Simulation summary

Crystal	Symmetry	System	Method	Remark	Result	lab value
Co3NiCu4	C2	+0.5% biaxial strain in the (100) plane	EAM (force field)	-	volume 11.5 Å³ per atom	-
CdZnSeTe	R3m	+1.2% biaxial strain in the (10-10) plane	Stillinger-Weber (force field)	-	volume 28.2 Å³ per atom	-
Na3Cl2I	P-3m1	(0001) biaxial strain, ε = +0.8%	GW (G0W0 from LDA)	-	calculated band gap 5.07 eV	-
Sn2CuAu	R-3	(0001) biaxial strain, ε = +2%	DFT (LDA)	-	strain normal to the (0001) plane -1.451 %	-
Cd3S2Te	P3m1	-	DFT (LDA)	doubtful	shear modulus (Hill average) 13.57 GPa; Young's modulus (Hill average) 37.75 GPa; elastic constant C11 78.91 GPa; elastic constant C12 52.34 GPa; elastic constant C13 41.46 GPa; elastic constant C33 93.68 GPa	-
aluminum tantalate	Cmmm	-	PET-OMAD-S (machine-learned potential)	-	volume 10.3 Å³ per atom	AlTaO4 (C2/m): volume = 11.73 Å³/atom (diffraction)
Sc2HgNaTe4	P4/mmm	-	DFT (PBE)	-	bulk modulus 49 GPa	-
BaHfMoO6	F-43m	-	DFT (PBE)	-	mean electronic relative permittivity 6.194	-